Crystal  Space group  Case  Method  Remark  Result  observed
molybdenum trisulfide  -  two-dimensional (2D) nanosheet  DFT-PBE  -  average nearest-neighbor distance ⟨d<sub>NN</sub>⟩ 2.194 Å; separation of the outermost nuclei along the surface normal 7.016 Å; unit-cell edge length a 4.434 Å; first-shell ⟨d⟩ at the S site 2.272 Å  -
titanium dioxide  Fd-3m  -  GLLB-SC  -  electron band mass 1.18 m_e  TiO2 (anatase, I41/amd): electron mass = 1 m_e (smallest effective mass, slightly oxygen-deficient)
HoMn<sub>16</sub>Co<sub>12</sub>  I-43m  -  DFT-PBE  -  ΔE<sub>f</sub> 0.10 eV/atom  -
LaSc<sub>2</sub>Ga<sub>3</sub>N<sub>6</sub>  P3m1  -  DFT-PBEsol  -  electronic DOS in a window of about ±0.4 eV centered on the Fermi energy 0.120 states/eV per atom  -
Cu4GaNbO8  I-4m2  -  DFT (r2SCAN)  -  highest spin moment of any atom 0.666 Bohr magnetons  -
tantalum phosphide  Fm-3m  -  MS2  without LO-TO splitting  highest phonon wavenumber at q = 0 (without LO–TO splitting) 264 cm-1  TaP (non-centrosymmetric body-centred tetragonal (NbAs type), I41md): highest zone-centre phonon = 410.9 cm⁻¹ (single crystal, 300 K, polarized micro-Raman)
ordered Na<sub>2</sub>MgSe<sub>0.5</sub>S<sub>1.5</sub>  Amm2  -  LAK  doubtful: it includes the strain energy of another functional's geometry  energy relative to the Fmm2 ordering 1.931 meV atom⁻¹  -
monoclinic indium monoselenide  -  -  PET-OMAD-S+D3(BJ) (machine-learned potential)  -  bulk elastic modulus 49 GPa  bulk modulus = 44 GPa (equation-of-state fit)